r²SCAN predicts that a neutral oxygen-site vacancy (VO) (site 1 of 9) in monoclinic gallium aluminum oxide (GaAlO3) (Cm, No. 8) (30-atom supercell) has a calculated maximum gap around the Fermi energy of 3.376 eV and a calculated E_LUMO − E_HOMO of 3.376 eV. Experiment gives GaAlO3 (alloy, R-3c) a band gap of 6.45 eV (film, XPS energy-loss onset).

HSE06 predicts that a neutral K interstitial in KGeF2Cl (P21/m) (40-atom cell) has a calculated maximum gap around the Fermi energy of 3.808 eV and a calculated E_LUMO − E_HOMO of 0.000 eV.

EV93 predicts that a neutral native iodine interstitial (I_i) in monoclinic rubidium cobalt iodide (Rb2CoI4) (P21/m, No. 11) (28-atom supercell) has a net μ_spin per cell of 11 μ_B and a max. atomic spin moment ms of 2.367 μ_B.

optPBE-vdW gives orthorhombic barium magnesium titanium oxide (BaMg2Ti2O7) (Cmm2, No. 35) (remark: doubtful) an electron effective mass m* of 1.27 mₑ.